First-principles data

Calculations on In3Bi3Se7S (space group R3m) (+1.5% biaxial strain in the (11-20) plane) with r2SCAN yield a near-Fermi-level density of states (DOS, window half-width ≈ 0.4 eV) of 0.242 states/eV per atom. Calculations on Ta5Rh intermetallic (space group Cmmm, #65) (+3% uniaxial strain along [100], other dimensions held) with LDA yield a calculated bandgap energy of 0.00 eV. Calculations on hematophanite-type Pb4Fe3O8Br (at 3 GPa) with HSE06 yield a maximum atom-resolved spin moment of 4.280 μ_B. In experiments on Pb4Fe3O8Br (P4/mmm) at ambient pressure, the ordered moment is 4.01 μB (for Fe, 10 K, neutron powder diffraction). With MACE-MPA-0 (machine-learned potential), we obtain for zinc gold antimonide (ZnAuSb) (space group P63mc, #186) a bulk modulus B of 60 GPa. With SCAN0, we obtain for NiPtO4 (space group P-3m1) (-3% uniaxial strain along [0001], other dimensions held) a calculated bandgap energy of 2.18 eV. With PBEsol, we obtain for LaCuSb2O7Cl (space group P4/mmm, #123) (at 6 GPa) a spin polarization near E_F of -20.23 % and a maximum atom-resolved spin moment of 0.560 μ_B. Calculations on HfNiAgAl intermetallic (space group F-43m, #216) with SevenNet-0 (machine-learned potential) yield a bulk modulus B of 130 GPa. Calculations on Ba2AuIn7 intermetallic (space group P-4m2, #115) with LAK (remark: doubtful) yield a near-Fermi-level density of states (DOS, window half-width ≈ 0.2 eV) of 0.342 states/eV per atom. Calculations on silver molybdenum telluride (Ag2MoTe4) (space group I-42m, #121) with LMBJ (remark: doubtful: the gap is so narrow that the bands may be inverted) yield a conduction-band effective mass of 0.55 m_0. With PBEsol, we obtain for Cu2ZnPbS2Se2 (space group Fmm2) a θ_D from elastic constants of 229.9 K. With r2SCAN, we obtain for cesium hafnium oxide (Cs4HfO4) (space group C2/m, #12) a calculated bandgap energy of 1.00 eV. With HSE06, we obtain for AcLaTl2Te3Se (space group Cm, #8) (Cm order with 50% unlike pairs) an E − E(Pm ordering) of 4.345 meV per atom.